rhombohedral Na<sub>3</sub>La<sub>5</sub>Sb<sub>6</sub> (R3) by r²SCAN+rVV10 => average volume per atom 32.5 Å³/atom
monoclinic S<sub>2</sub>N<sub>2</sub> (P2<sub>1</sub>/c) by r2SCAN => average volume per atom 17.7 Å³/atom
orthorhombic Ac<sub>2</sub>MgVO<sub>6</sub> (Pmna) by r²SCAN+U => average volume per atom 12.5 Å³/atom
LiMnSe2 (R3m) by r2SCAN => average volume per atom 23.8 Å³/atom
Co5Se4 (R3m) by r2SCAN => average volume per atom 19.1 Å³/atom
cotunnite-type BaH<sub>2</sub> by PBE => average volume per atom 18.5 Å³/atom; vs measured: volume 18.54 Å³/atom (diffraction)
orthorhombic Cu<sub>3</sub>MnTe<sub>2</sub>S<sub>2</sub> (Cmm2) by r2SCAN => average volume per atom 22.3 Å³/atom
rhombohedral Rb<sub>2</sub>Lu<sub>2</sub>TeS<sub>3</sub> (R3m) by r²SCAN+rVV10 => average volume per atom 27.9 Å³/atom
trigonal GeSbI<sub>2</sub> (P-3m1) by r²SCAN+rVV10 => average volume per atom 35.4 Å³/atom
hexagonal TiNbB<sub>4</sub> (P6/mmm) by r2SCAN => average volume per atom 8.9 Å³/atom
orthorhombic Sr<sub>2</sub>TaO<sub>3</sub>(BO<sub>3</sub>) (Cmcm) by r2SCAN => average volume per atom 13.9 Å³/atom
tetragonal SrNd<sub>2</sub>Se<sub>4</sub> (I-42d) by PBE => average volume per atom 26.6 Å³/atom
rhombohedral Li<sub>4</sub>CaEuSi<sub>2</sub> (R-3m) by r²SCAN+rVV10 => average volume per atom 17.9 Å³/atom
rhombohedral Bi<sub>2</sub>InTe<sub>3</sub>Cl<sub>3</sub> (R3) by r²SCAN+rVV10 => average volume per atom 32.3 Å³/atom
cubic ZrNH (F-43m) by r²SCAN+rVV10 => average volume per atom 10.4 Å³/atom
orthorhombic U<sub>2</sub>NSe<sub>2</sub> (Pnma) by r²SCAN+rVV10 => average volume per atom 22.8 Å³/atom
orthorhombic RaPbO<sub>3</sub> (Imma) by r2SCAN => average volume per atom 16.3 Å³/atom
LiFeF3 (P-1) by PBE => average volume per atom 11.1 Å³/atom
orthorhombic CaCuO<sub>2</sub> (Cmcm) by PBEsol => average volume per atom 12.3 Å³/atom
hexagonal Re<sub>3</sub>Os<sub>4</sub>Pd (P-6m2) by PBE => average volume per atom 14.5 Å³/atom
orthorhombic GdRhAs (Pnma) by r2SCAN => average volume per atom 18.8 Å³/atom
orthorhombic Cr<sub>2</sub>SbAsO<sub>6</sub> (Pmc2<sub>1</sub>) by r2SCAN => average volume per atom 11.0 Å³/atom
rhombohedral Li<sub>2</sub>Sc<sub>2</sub>CS<sub>2</sub> (R-3m) by r2SCAN => average volume per atom 14.8 Å³/atom
tetragonal Mn<sub>2</sub>Co<sub>4</sub>GaTe (P4/mmm) by r2SCAN => average volume per atom 12.4 Å³/atom